Calculated properties

Compound	Symmetry	Case	Method	Remark	ω$_{max}$(Γ) [cm⁻¹]	measured
Ga4PAs2Sb	Pmm2	-	MACE-MPA-0 (machine-learned potential)	without LO-TO splitting	326	-
tetragonal ordered Sn$_{0.25}$Ge$_{0.75}$	P$\bar{4}$m2	+1% (100) biaxial strain	GFN1-xTB (tight binding)	without LO-TO splitting	227	-
tetragonal HfTaC$_2$	P4/mmm	-	PBEsol	without LO-TO splitting	645	-
monoclinic ordered Ge$_{0.5}$Si$_{2.5}$N$_4$	Pm	-2.4% (100) biaxial strain	PBEsol	without LO-TO splitting	1073	-
In2AuGaP4	Pmm2	-	PET-MAD-S 1.6 (machine-learned potential)	without LO-TO splitting	339	-
Cu3Au-type Pd$_3$Sn	-	-	MACE-MPA-0+D3(BJ) (machine-learned potential)	without LO-TO splitting	211	-
cuprite-type Ag$_2$O	-	-	PBE	without LO-TO splitting	514	highest zone-centre phonon = 540 cm⁻¹ (powder, 300 K, far-infrared absorption)
GaS	-	ultrathin sheet	PBEsol	without LO-TO splitting	371	-
Mg2CdZnO4	P4mm	+1.6% uniaxial strain along [110], other dimensions held	PBEsol	without LO-TO splitting	561	-
rhombohedral B$_2$NP	R3m	under uniaxial strain of +0.8% in the [0001] direction	PBEsol	without LO-TO splitting	969	-
orthorhombic BeCd$_2$MgSe$_4$	Pmm2	-	PET-OMat-S (machine-learned potential)	without LO-TO splitting	457	-
trigonal ZrV$_2$N$_3$	P$\bar{3}$m1	-	PET-OMAD-S (machine-learned potential)	without LO-TO splitting	606	-
NiAs-type PtSn	P63/mmc	-	PBE	without LO-TO splitting	178	-
hexagonal ordered Sn$_{0.5}$Ge$_{0.5}$	P6$_3$mc	under uniaxial strain of +1.6% in the [11$\bar{2}$0] direction	GFN1-xTB (tight binding)	without LO-TO splitting	234	-
half-Heusler HfPtGe	F-43m	-	PBEsol	without LO-TO splitting	182	-
anatase TiO$_2$	I4$_1$/amd	ε = -2.25% along [001], all other strain components zero	GFN1-xTB (tight binding)	without LO-TO splitting	546	unstrained TiO2 (anatase, I41/amd): highest zone-centre phonon = 639 cm⁻¹ (powder, Raman)
thiospinel CuCo$_2$S$_4$	-	under 10 GPa pressure	CHGNet 0.3.0 (machine-learned potential)	without LO-TO splitting	360	-
GaSb	-	under uniaxial strain of +2% in the [111] direction	PBE	without LO-TO splitting	210	unstrained GaSb (zinc blende, F-43m): highest zone-centre phonon = 225.6 cm⁻¹ (Raman scattering)
tetragonal PbSi$_9$	I$\bar{4}$	-	PBE	without LO-TO splitting	486	-
rhombohedral ScYO$_3$	R3c	constrained to the ScBiO$_3$ lattice	MACE-MPA-0+D3(BJ) (machine-learned potential)	without LO-TO splitting	561	-
tetragonal Hf$_2$Ag	I4/mmm	-	LDA	without LO-TO splitting	163	-
orthorhombic Ti$_2$N$_2$O	Cmc2$_1$	constrained to the Ge$_2$N$_2$O lattice	PBEsol	without LO-TO splitting	857	-
CaF2-type PtAl$_2$	-	+1% (001) biaxial strain	MACE-MPA-0 (machine-learned potential)	without LO-TO splitting	289	-
HfSi3C2Ge2	P3m1	-	PET-MAD-S 1.6 (machine-learned potential)	without LO-TO splitting	839	-